{"compound": "K2TeBr2Cl4", "space_group": "I4/m", "method": "r2SCAN+rVV10", "calculated minimum direct band gap [eV]": 2.85}
{"compound": "WSb2O6", "space_group": "Pc", "method": "HSE", "calculated minimum direct band gap [eV]": 2.74, "calculated Eg^SOC [eV]": 2.64, "experiment": "WSb2O6 (P-1): band gap 2.42 eV (nanostructure, UV-vis absorption edge of a suspension), band gap 2.38 eV (nanostructure, UV-vis absorption edge of a suspension)"}
{"compound": "half-Heusler HfIrAs", "method": "HSE", "calculated minimum direct band gap [eV]": 0.23}
{"compound": "CsLiTe", "space_group": "P4/nmm", "method": "HSE", "calculated minimum direct band gap [eV]": 3.16, "ρ_calc [g/cc]": 4.19}
{"compound": "tetragonal TlLaMo2O8", "space_group": "P4/nnc, tetragonal", "method": "HSE", "calculated minimum direct band gap [eV]": 4.69}
{"compound": "rhombohedral Al4Si4C7", "space_group": "R-3m, rhombohedral", "method": "HSE", "calculated minimum direct band gap [eV]": 2.36}
{"compound": "perovskite cesium calcium hydride", "method": "HSE", "calculated minimum direct band gap [eV]": 4.30}
{"compound": "LiBeP", "space_group": "P4/nmm", "method": "HSE", "calculated minimum direct band gap [eV]": 2.23}
{"compound": "cubic PtSbAs", "space_group": "P2_13, cubic", "method": "HSE06+D3", "calculated minimum direct band gap [eV]": 0.90, "ρ_calc [g/cc]": 11.23}
{"compound": "Sr2P2Se6", "space_group": "P21/c", "method": "HSE", "calculated minimum direct band gap [eV]": 3.20}
{"compound": "Li2MgF4", "space_group": "Cmmm", "method": "HSE", "calculated minimum direct band gap [eV]": 10.01}
{"compound": "trigonal Sn2(BF4)Cl3", "space_group": "P31m, trigonal", "method": "vdW-DF2", "calculated minimum direct band gap [eV]": 2.87}
{"compound": "monoclinic Sr2Ca2SnS5", "space_group": "C2/m, monoclinic", "method": "HSE", "calculated minimum direct band gap [eV]": 2.20}
{"compound": "orthorhombic Pb2OBr2", "space_group": "Ibam, orthorhombic", "method": "HSE", "calculated minimum direct band gap [eV]": 3.49}
{"compound": "K2PdH8F12", "space_group": "P-1", "method": "HSE", "calculated minimum direct band gap [eV]": 3.99}
{"compound": "TaFeP", "space_group": "F-43m", "method": "HSE", "calculated minimum direct band gap [eV]": 2.45}
{"compound": "orthorhombic Cu5Te2Br", "space_group": "Pnma, orthorhombic", "method": "r²SCAN", "calculated minimum direct band gap [eV]": 0.47}
{"compound": "triclinic Na3Sn2Cl7", "space_group": "P1, triclinic", "method": "HSE", "calculated minimum direct band gap [eV]": 4.09}
{"compound": "rhombohedral RbAcS2", "space_group": "R-3m, rhombohedral", "method": "HSE", "calculated minimum direct band gap [eV]": 3.87}
{"compound": "scheelite-type potassium perrhenate", "method": "HSE", "calculated minimum direct band gap [eV]": 5.67}
{"compound": "rhombohedral Ca3Sb2Te2S4", "space_group": "R-3m, rhombohedral", "method": "HSE", "calculated minimum direct band gap [eV]": 1.54}
{"compound": "monoclinic Au3TeI", "space_group": "P2_1/m, monoclinic", "method": "HSE", "calculated minimum direct band gap [eV]": 0.65}
{"compound": "tetragonal Li2SrGeS4", "space_group": "I-42m, tetragonal", "method": "HSE", "calculated minimum direct band gap [eV]": 3.12, "experiment": "band gap 3.75 eV (powder, optical absorption edge)"}
{"compound": "LiVO3", "space_group": "R3c", "method": "r²SCAN", "calculated minimum direct band gap [eV]": 3.01, "experiment": "LiVO3 (C2/c): band gap 3.1 eV (powder, 295 K, diffuse reflectance)"}
{"compound": "trigonal K2ThSb2", "space_group": "P-3m1, trigonal", "method": "HSE", "calculated minimum direct band gap [eV]": 1.54}
{"compound": "TaSe2Br2", "space_group": "C2/m", "method": "HSE06+D3", "calculated minimum direct band gap [eV]": 1.35, "ρ_calc [g/cc]": 6.90, "energy relative to the most stable decomposition products [meV atom⁻¹]": 35}
{"compound": "Cd3Sc2Ge3O12 garnet", "method": "HSE", "calculated minimum direct band gap [eV]": 4.22}
{"compound": "rocksalt rubidium fluoride", "space_group": "Fm-3m, cubic", "method": "PBE0", "calculated minimum direct band gap [eV]": 8.41, "ρ_calc [g/cc]": 3.77, "experiment": "band gap 10.0 eV (cubic NaCl), density 3.86 g/cm³ (halite type)"}
{"compound": "trigonal Ti2PoO6", "space_group": "P-31m, trigonal", "method": "HSE", "calculated minimum direct band gap [eV]": 2.79, "ρ_calc [g/cc]": 6.27, "energy relative to the most stable decomposition products [meV atom⁻¹]": 18}
{"compound": "tetragonal RbMnSb", "space_group": "P4/nmm, tetragonal", "method": "HSE", "calculated minimum direct band gap [eV]": 1.69}
{"compound": "Ca2RhH5", "space_group": "I4mm", "method": "HSE", "calculated minimum direct band gap [eV]": 1.45}
{"compound": "orthorhombic cesium dibromochloride", "space_group": "Pmn2_1, orthorhombic", "method": "HSE", "calculated minimum direct band gap [eV]": 3.55}